* SrMoO4 [I41/amd]: MS0 formation energy -2.69 eV/atom [lab value: SrMoO4 (I41/a): formation enthalpy = -1549 kJ/mol (298 K, Kubaschewski's thermochemical tables)]